Calculated properties

- monoclinic Ga₄PAs₃ (Pm): DFT-LDA atomic volume 21.4 Å³ per atom
- rhombohedral InAl₃N₃As (R3m), +0.75% biaxial strain in the (0001) plane: DFT (PBEsol) atomic volume 14.3 Å³ per atom
- Ga5AlN2Sb4 (P3m1): DFT (PBEsol) atomic volume 22.6 Å³ per atom
- hexagonal InVSe₂ (P6̄m2): MACE-MPA-0 (machine-learned potential) atomic volume 22.7 Å³ per atom
- rhombohedral HgSiF₆ (R3̄): PBEsol+D3 atomic volume 11.8 Å³ per atom
- hcp Ba (P6₃/mmc), started as hcp: DFT (PBEsol) atomic volume 57.7 Å³ per atom; vs measured: Ba (Im-3m): volume = 63.44 Å³/atom (300 K, diffraction)
- monoclinic VTaO₅ (C2/c): DFT (PBEsol) atomic volume 14.7 Å³ per atom; vs measured: VTaO5 (Pnma): volume = 16.19 Å³/atom (diffraction)
- tetragonal YSc₂InN (P4/mmm), +1.5% uniaxial strain along [110]: HSE06 hybrid DFT atomic volume 19.4 Å³ per atom